Within DFT (LDA), MoIrNi (space group P21/m) (remark: doubtful: it includes the strain energy of another functional's geometry) is found to have a formation energy of -0.24 eV per atom.

Within DFT (LDA), Co3Pd2Fe3 (space group P3m1) (remark: doubtful) is found to have a formation energy of 0.13 eV per atom.

VFe (space group P4/nmm) was studied in PET-OMat-S (machine-learned potential), where its formation energy equals -0.11 eV per atom.

SbSe2 (space group P-3m1) was studied in r2SCAN+D3(BJ), where its formation energy equals -0.19 eV per atom.

SrB2PbS6 (space group R-3) was studied in LAK (remark: doubtful: it includes the strain energy of another functional's geometry), where its formation energy equals -0.79 eV per atom.

MgZrPd2 (space group I-4m2) was studied in MACE-MPA-0 (machine-learned potential), where its formation energy equals -0.66 eV per atom.

Within SevenNet-l3i5 (machine-learned potential), VNi2Ga (space group P21/m) is found to have a formation energy of -0.25 eV per atom.

Within SevenNet-l3i5 (machine-learned potential), IrAl8 (space group I4/mmm) is found to have a formation energy of -0.19 eV per atom.

PtSi (platinum monosilicide) (space group Pmmn) was studied in DFT-r2SCAN, where its formation energy equals -0.54 eV per atom. As measured, PtSi (Pnma) has a formation enthalpy of -120 kJ/mol (298.15 K).

Within DFT-HSE06, InScGe2O7 (space group C2/m) (C2 order with 67% unlike pairs) is found to have a formation energy of -2.24 eV per atom.

Within DFT-PBEsol, Ti2VIr2CoAl2 (space group I222) is found to have a formation energy of -0.69 eV per atom.

Within PET-OMat-S (machine-learned potential), YAl5As5Se (space group P1) is found to have a formation energy of -0.45 eV per atom.

Within DFT-r2SCAN, a free-standing 2D crystal of WSnSeS3 is found to have a formation energy of -0.30 eV per atom.

AuGaSTe (space group P3m1) was studied in SG4 (remark: doubtful: it includes the strain energy of another functional's geometry), where its formation energy equals -0.02 eV per atom.

Within DFT-r2SCAN, TiMo5Ir2 (space group P-4m2) is found to have a formation energy of -0.25 eV per atom.

Within DFT-PBEsol, TlNaCdS2 (space group P2/c) is found to have a formation energy of -0.52 eV per atom.

Within DFT-PBEsol, CaAgF4 (space group I4/mcm) is found to have a formation energy of -2.49 eV per atom.

PbSnBi2 (space group I-42d) was studied in DFT-PBEsol, where its formation energy equals 0.27 eV per atom.

Within DFT-r2SCAN, Rb4HClBr2 (space group P2/m) is found to have a formation energy of -1.64 eV per atom.

HfW4Si3C8 (space group P3m1) was studied in DFT-r2SCAN, where its formation energy equals 0.24 eV per atom.

Within r2SCAN+D3(BJ), PtV2S2Se4 (space group C2/m) is found to have a formation energy of -0.70 eV per atom.

Within SCAN, Ge2Si (space group I4/mmm) (I4/mmm before relaxation) is found to have a formation energy of 0.47 eV per atom.

HfGeO4 (space group Cmmm) was studied in LAK, where its formation energy equals -2.84 eV per atom.

Within DFT-HSE06, Au2In5 (space group C2/m) is found to have a formation energy of -0.09 eV per atom.

Mo4S6TeSe (space group P1) was studied in r2SCAN+D3(BJ), where its formation energy equals -0.91 eV per atom.

Within SevenNet-0 (machine-learned potential), VFePdNi (space group P2/m) is found to have a formation energy of -0.08 eV per atom.

Within DFT-HSE06, In3BiTe2 (space group I4/mmm) (remark: doubtful: it includes the strain energy of another functional's geometry) is found to have a formation energy of -0.23 eV per atom.

In4GaPAs4 (space group Imm2) was studied in vdW-DF2, where its formation energy equals -0.23 eV per atom.

Within DFT-HSE06, Cs3SO4F (space group P-43m) is found to have a formation energy of -2.14 eV per atom.

Within DFT-PBEsol, PtIrNi2Al4 (space group Pmm2) is found to have a formation energy of -0.80 eV per atom.

IrB2 (iridium diboride) (space group Pmmn) was studied in optPBE-vdW, where its formation energy equals -0.06 eV per atom.

Cd2Hg2SeTe3 (space group P1) was studied in DFT (LDA) (remark: doubtful: it includes the strain energy of another functional's geometry), where its formation energy equals -0.21 eV per atom.